Simulation summary

CaSiGe (space group R3m) by DFT-LDA → theoretical bandgap energy 0.0 eV
karrooite (Ti₂MgO₅) (space group Cmcm), (001) facet, 10.1 Å thick by RPBE → theoretical bandgap energy 2.2 eV; vs measured: bulk Ti2MgO5 (Cmcm): band gap = 3.6 eV (298 K)
Zn₂AsBr(112̄0) surface (space group R3m), 4.1 Å thick by PBEsol+D3(BJ) → theoretical bandgap energy 2.7 eV
GeBi₂Te₄ (space group R3m) by HSE06 hybrid DFT (remark: doubtful: the step to a band edge, which was taken from another method's bands, may not hold here) → theoretical bandgap energy 0.4 eV; vs measured: GeBi2Te4 (R-3m): band gap = 0.2 eV